Calculated properties

1. α-Ta: rSCAN density of states within about 0.2 eV of the Fermi level 1.261 states/eV per atom, mean Fermi velocity 6.178 10⁵ m/s, shear modulus (Hill average) 63.21 GPa, Young's modulus (Hill average) 171.8 GPa, elastic constant C11 271.1 GPa, elastic constant C12 168.5 GPa; vs lab value: shear modulus 68.9 GPa (fiber), Young's modulus 186 GPa (wire), C11 261 GPa (bcc), C12 154.46 GPa (cubic, single crystal, 298 K)
2. TaInS₂ (tantalum indium sulfide) (space group P-6m2): PBEsol formation energy -0.95 eV/atom
3. Ba₂HfZrO₆ (barium hafnium zirconium oxide) (space group P4/mmm), -1.5% [110] uniaxial strain: PBEsol computed band gap 3.24 eV
4. Cu2InScO4 (space group P2/m): PBE+U mean electron effective mass 0.58 m_e
5. Li₂MnCoP₂ (lithium manganese cobalt phosphide) (space group P-4m2): r2SCAN+rVV10 lowest optical phonon at the zone centre (negative if imaginary) 243.2 cm⁻¹
6. ordered Sn₀.₂₅Si₀.₂₅Ge₀.₅ (space group Cm), +2% [100] uniaxial strain: LDA longest distance from Sn to its first shell of neighbours 2.642 Å, mean transverse strain -0.398 %
7. Cd2ZnO3 (space group C2/m), on the lattice of Sn2ZnO3: rev-vdW-DF2 computed band gap 0.00 eV
8. Pt-Cu compound PtCu₃ (space group Pm-3m): MS2 density of states within about 0.2 eV of the Fermi level 0.491 states/eV per atom
9. Cs2AgInCl6 (space group Fm-3m), on the lattice of Cs2AgInBr6: r²SCAN mean distance to the nearest neighbour 2.892 Å, mean distance from the Cl site to its 2 nearest neighbours 2.767 Å
10. MgZr₂O₅ (magnesium zirconium oxide) (space group Cmcm): GLLB-SC mean electron effective mass 1.90 m_e
11. cubic PbTiO3 (space group Pm-3m), started as Pmmm: MACE-MPA-0 (machine-learned potential) volume 12.6 Å³/atom; vs lab value: PbTiO3 (P4mm): volume 12.63 Å³/atom (diffraction)
12. InAl₂N₃ (indium aluminum nitride) (space group Immm): PBE (remark: doubtful; without LO-TO splitting) highest zone-center phonon frequency 646 cm-1